First-principles data

crystal, space group, system, functional, remark, result, expt.
Ti4FeS8, "F-43m, No. 216", -, PET-OMat-S (machine-learned potential), -, V/N 19 A^3/atom, Ti4FeS8 (C2/m): volume = 17.82 Å³/atom (diffraction)
As2Se3, -, "two-dimensional crystal, uniaxially strained in-plane by +2.4%, normal to a shortest lattice vector, remaining dimensions unchanged", PBE0@PBE, -, IP 5.9 eV, -
NbMoS3, "P2_1/m, No. 11", -, GFN1-xTB (tight binding), -, mean density of states in a window of roughly ±0.2 eV centred on E_F 0.411 states/eV per atom, -
Li2Ag, "P6/mmm, No. 191", -, DFT-r2SCAN, without LO-TO splitting, highest phonon wavenumber at q = 0 (without LO–TO splitting) 397 cm-1, -
WCrP2Cl2, "P-6m2, No. 187", under an applied pressure of 1 GPa, LDA (VWN), -, theoretical energy gap 0.0 eV, -
InAlSb2, "P-4m2, No. 115", (001) plane strained biaxially by -2.25%, TPSS, -, V/N 32 A^3/atom, -
Sn4Ge3Si3, "Imm2, No. 44", [001] axis strained uniaxially by -1.5%, DFT-PBE, -, V/N 27 A^3/atom, -
KCr2TiF11, C2/m, -, DFT-r2SCAN, -, net magnetic moment μ 0.4 μB per atom, -
GaP, R-3m, -, PET-MAD-S 1.6 (machine-learned potential), -, v_t (polycrystal) 3.507 km s⁻¹; θ_D from elastic constants 424.1 K, "GaP (F-43m): transverse speed of sound = 3.75 km/s; GaP (cubic, F-43m): Debye temperature = 445 K (300 K)"
InScAl2N4, P3m1, -, PET-MAD-S 1.6 (machine-learned potential), -, isotropic shear modulus μ (Hill approximation) 71.32 GPa; E_Hill 187.4 GPa; elastic constant C11 278.5 GPa; elastic constant C12 114.0 GPa; elastic constant C13 110.4 GPa; elastic constant C33 284.4 GPa, -
HfZrSnSe6, -, "two-dimensional crystal, biaxial strain ε_∥ = +3%", DFT-PBE, -, electron affinity (EA) 5.4 eV, -
Zn3InAlO6, "R3m, No. 160", (0001) plane strained biaxially by -2%, DFT-PBE, -, theoretical energy gap 1.2 eV, -
bcc Li, -, -, DFT-PBEsol, -, elastic constant C44 10.69 GPa; direction-averaged Drude plasma frequency 6.717 eV; orientation-averaged ρλ product 9.383 10⁻¹⁶ Ω m²; Voigt-Reuss-Hill Poisson ratio ν_VRH 0.360, "C44 = 10.8 GPa (bcc, 78 K), plasma energy = 6.4 eV (Drude fit to optical data), Poisson's ratio = 0.36 (bcc)"
Al3GaN4, "P6_3mc, No. 186", -, DFT (LDA), doubtful: it includes the strain energy of another functional's geometry, ΔE_f -1.5 eV/atom, -
Hf2ZrGe2O10, R3m, -, vdW-DF, -, directional harmonic mean hole mass ⟨1/m_h*⟩⁻¹ 1.604 mₑ, -
CaCoNiP2, "I-4m2, No. 119", [001] axis strained uniaxially by +3.6%, DFT-PBE, -, mean density of states in a window of roughly ±0.2 eV centred on E_F 0.686 states/eV per atom; spin polarization around the Fermi energy -34.19 %; max. atomic spin moment m_s 0.679 Bohr magnetons, -